{"formula": "As₄Nb₅Pd₄(110)", "sg": "I4/m, no. 87", "case": "7.4 Å film", "xc": "GGA-PBEsol", "work function φ [eV]": 4.26}
{"formula": "Cl₄Cs₂F₂Ge(100)", "sg": "I4/mmm, no. 139", "case": "7.0 Å film", "xc": "GGA-PBEsol", "specific surface energy [J/m²]": 0.09}
{"formula": "MgPt3", "sg": "Cmmm", "case": "Ag substituting for Pt (next to 4 Mg and 8 Pt), 4.17% Ag", "xc": "r²SCAN", "near-Fermi-level density of states (DOS, window half-width ≈ 0.4 eV) [states/eV per atom]": 0.611}
{"formula": "As₃Au₈Cs₂PRb₂", "sg": "C222, no. 21", "xc": "HSE", "remark": "doubtful", "n at 589 nm": 4.374}
{"formula": "fluorite-type CoSi₂", "sg": "Fm-3m, no. 225", "case": "Re at the Si position, 1 in 16", "xc": "SCAN+rVV10", "remark": "doubtful: it includes the strain energy of another functional's geometry", "energy of substitution [eV]": 0.60}
{"formula": "CrSeI", "sg": "Pmmn", "case": "sheet, 3 layers", "xc": "r²SCAN", "highest spin moment of any atom [μ_B]": 3.156}
{"formula": "Y3Ga2Ge2", "sg": "C2/m", "xc": "HSEsol", "calculated Eg [eV]": 0.00}
{"formula": "HfNiP", "sg": "Pnma", "case": "neutral Ni-on-P antisite, 24-atom cell", "xc": "r2SCAN+rVV10", "near-Fermi-level density of states (DOS, window half-width ≈ 0.4 eV) [states/eV per atom]": 0.492}
{"formula": "AuSbSr₂", "sg": "Fm-3m, no. 225", "xc": "HSE", "calculated Eg [eV]": 0.88}
{"formula": "Heusler TiNi2Ga", "sg": "Fm-3m", "xc": "SevenNet-l3i5 (machine-learned potential)", "formation energy from the elements [eV atom⁻¹]": -0.57, "expt.": "formation enthalpy = -170 kJ/mol (give or take 0.023, by high-temperature direct reaction calorimetry)"}
{"formula": "AgCaCu₄", "sg": "F-43m, no. 216", "case": "neutral missing Cu atom, 24-atom cell", "xc": "r²SCAN", "near-Fermi-level density of states (DOS, window half-width ≈ 0.4 eV) [states/eV per atom]": 0.360}
{"formula": "CdS₅Zn₄(100)", "sg": "Imm2, no. 44", "case": "7.7 Å film", "xc": "HSE", "CBM depth below vacuum [eV]": 3.41}
{"formula": "Ge₂Si(101)", "sg": "I4₁/amd, no. 141", "case": "3.9 Å film, hydrogen-capped", "xc": "r²SCAN", "VBM depth below vacuum [eV]": 5.08}
{"formula": "AsCaZn", "sg": "C2/m, no. 12", "xc": "HSE", "calculated Eg [eV]": 0.83}
{"formula": "MgSc3N", "sg": "P1", "case": "As substituting for N (site 2 of 2), 1 in 6", "xc": "LDA", "near-Fermi-level density of states (DOS, window half-width ≈ 0.4 eV) [states/eV per atom]": 0.998}
{"formula": "BiGdS₃", "sg": "Cm, no. 8", "xc": "HSE", "calculated Eg [eV]": 2.78}